Calculated properties

At the DFT-PBEsol level, stannite HgCu2GeS4 in I-42m, no. 121 shows a volume of 19.6 Å³ per atom. As measured, it has a volume of 19.84 Å³/atom (diffraction).